How well do first-principles methods describe CaZnOS (P63mc)?

Band gap. In the lab it is 3.7 eV (hexagonal), 4.5 eV (optical gap, the peak of the host exciton's band, not its onset, at 10 K, by luminescence excitation spectroscopy, on a powder) and 4.27 eV (powder, diffuse reflectance). Calculations give 4.04 eV with HSE06, 2.60 eV with LDA, 4.56 eV with GW (G0W0@r2SCAN), 3.44 eV with r2SCAN+D4, 4.18 eV with HSE06+D3, 3.83 eV with HSEsol, 3.39 eV with r2SCAN, 2.75 eV with PBEsol, 3.58 eV with sX-LDA, 4.66 eV with PBE0, 3.39 eV with MS0, 5.10 eV with r2SCAN0, 4.63 eV with TASK, on the r2SCAN structure and 4.16 eV with B3LYP.

Lattice constant c. In the lab it is 11.401 Å (hexagonal) and 11.404 Å. Calculations give 11.68 Å with RPBE, 11.58 Å with BEEF-vdW, 11.25 Å with PBEsol, 11.5 Å with LAK, 11.3 Å with AM05, 11.43 Å with HSE06, 11.41 Å with PBE0, 11.63 Å with revPBE, 11.28 Å with r2SCAN+D4, 11.25 Å with r2SCAN+D3, 11.33 Å with r2SCAN, 11.32 Å with r2SCANh, 11.48 Å with PBE and 11.07 Å with LDA.

Lattice constant a. In the lab it is 3.755 Å (hexagonal), 3.757 Å (hexagonal) and 3.757 Å. Calculations give 3.757 Å with optB88-vdW, 3.727 Å with PBEsol, 3.825 Å with vdW-DF2, 3.817 Å with BLYP, 3.733 Å with r2SCAN+D3, 3.748 Å with rev-vdW-DF2, 3.772 Å with LAK, 3.685 Å with LDA, 3.757 Å with HSE06, 3.758 Å with PBE0, 3.775 Å with PBE, 3.762 Å with revTPSS, 3.75 Å with r2SCAN and 3.746 Å with optB86b-vdW.

Density. In the lab it is 3.66 g/cm³ (hexagonal, calculated from lattice parameters). Calculations give 3.69 g/cm³ with r2SCAN, 3.752 g/cm³ with PBEsol, 3.74 g/cm³ with r2SCAN+rVV10, 3.6 g/cm³ with PBE, 3.68 g/cm³ with r2SCANh and 3.65 g/cm³ with HSE06.